{"formula": "silver aluminum disulfide", "sg": "P3m1, No. 156", "xc": "PBEsol", "theoretical electronic band gap [eV]": 1.80, "experimental value": "AgAlS2 (I-42d): band gap 3.13 eV (single crystal, room-temperature gap)"}
{"formula": "LuLaTa2O8", "sg": "P2", "xc": "HSE06", "theoretical electronic band gap [eV]": 5.53}
{"formula": "Si2CGe", "sg": "Cm, No. 8", "case": "under uniaxial strain of +3% in the [100] direction", "xc": "PBE", "theoretical electronic band gap [eV]": 0.00}
{"formula": "CaCdSn2", "sg": "P4/mmm", "xc": "optB88-vdW", "theoretical electronic band gap [eV]": 0.00}
{"formula": "AuBiO2", "sg": "P3m1", "xc": "LDA", "theoretical electronic band gap [eV]": 0.75}
{"formula": "SnO", "sg": "Cmce", "case": "started as Cmce (form 1)", "xc": "HSE06", "theoretical electronic band gap [eV]": 1.89, "experimental value": "SnO (P4/nmm): band gap 0.7 eV"}
{"formula": "K2Zn6O7", "sg": "P42/mnm, No. 136", "case": "under biaxial strain of -0.75% in the (100) plane", "xc": "HSE06", "theoretical electronic band gap [eV]": 2.51}
{"formula": "Li2CdTa2O7", "sg": "I4/mmm", "xc": "LAK", "theoretical electronic band gap [eV]": 2.58}
{"formula": "bismuth triselenide", "sg": "Pnma, No. 62", "case": "under biaxial strain of -1.6% in the (010) plane", "xc": "HSE06@PBE", "theoretical electronic band gap [eV]": 1.22, "experimental value": "unstrained Bi2Se3 (tetradymite, R-3m): band gap 0.27 eV (298 K)"}
{"formula": "GaAlNAs", "sg": "R3m, No. 160", "case": "under biaxial strain of -0.75% in the (0001) plane", "xc": "r2SCAN", "theoretical electronic band gap [eV]": 0.00}
{"formula": "In5AlN6", "sg": "Pmm2, No. 25", "xc": "PBE", "theoretical electronic band gap [eV]": 0.00}
{"formula": "ScAl3N4", "sg": "Pm, No. 6", "xc": "r²SCANh", "theoretical electronic band gap [eV]": 4.79}